Simulation summary

When alpha-cristobalite-type CO2 [P41212] (external pressure of 6 GPa) is calculated with DFT-PBEsol, the volume per atom is 7.2 Å3/atom. Measurements on CO2 (Pa-3) at ambient pressure find a volume of 14.82 Å³/atom (150 K, diffraction).
We ran PET-OMat-S (machine-learned potential) on ZnSiN2 [R-3m] (on the lattice of ZnGeN2) and found that its stiffness matrix element C44 is 5.61 GPa, its polycrystalline Poisson's ratio ν (Hill average) is 0.356, its longitudinal wave velocity of the polycrystalline aggregate is 5.930 km/s, its transverse acoustic velocity v_T in polycrystalline form is 2.803 km/s and its θ_D from the mean sound velocity is 438.1 K.
When ordered W0.5Mo0.5O3 [Cmm2] is calculated with PET-OMAD-S (machine-learned potential) (remark: without LO-TO splitting), the highest-frequency Γ mode without LO–TO splitting is 1010 cm-1.
We ran DFT (r2SCAN) on ordered Ge0.2Si0.8C [P3m1] and found that its ΔH_f is -0.21 eV atom⁻¹.
When Sn3S2Se [P-3m1] is calculated with DFT (LDA), the volume per atom is 24.0 Å3/atom.
When WO3 [Pm-3m] is calculated with WC, the lowest zone-centre optic mode frequency (negative when imaginary) is -242.6 cm-1.
We ran optB88-vdW on AlAuTeSe [Pmm2] and found that its volume per atom is 25.9 Å3/atom.
When Ru3LaSi2 [P6/mmm] (external pressure of 8 GPa) is calculated with DFT-PBE, the electronic density of states near the Fermi level (within about 0.2 eV) is 0.886 states/eV per atom.
When V2Zn2Hg2O9 [P-3c1] is calculated with DFT (r2SCAN), the maximum atom-resolved spin moment is 0.000 μ_B.
When CuGeO2 [P4/nmm] is calculated with rev-vdW-DF2, the electronic density of states near the Fermi level (within about 0.2 eV) is 0.275 states/eV per atom.
When VCaAsO6 [Cm] is calculated with DFT-PBEsol (remark: doubtful), the directionally averaged hole effective mass (harmonic mean) is 6.108 m0.
We ran DFT-PBE on ordered PbHf0.5Ti0.5O3 [P4mm] (remark: doubtful) and found that its m_e* is 0.87 m0.
We ran DFT-PBEsol on CuSe [P42/mmc] and found that its D_calc is 5.766 g/cc, its average nearest-neighbour interatomic distance is 2.392 Å, its lattice parameter along the a axis is 3.630 Å, its lattice constant c is 6.229 Å and its average Se-site bond length (4 nearest neighbors) is 2.392 Å. In experiments on CuSe (klockmannite, P63/mmc), the density is 6.122 g/cm³ (298 K, X-ray density).
When VTiCl6 [P-31m] ([0001] axis strained uniaxially by +1.6%) is calculated with vdW-DF-cx, the net spin moment is 0.26 μB/atom.
We ran DFT-PBEsol on FePO4-II (+1% isotropic strain within the (001) plane) and found that its net spin moment is 0.80 μB/atom.
When RuSrO3 [I4/mcm] is calculated with WC, the net spin moment is 0.32 μB/atom. In the lab, RuSrO3 (orthorhombic) shows a saturation moment per atom of 0.28 μB (low temperature).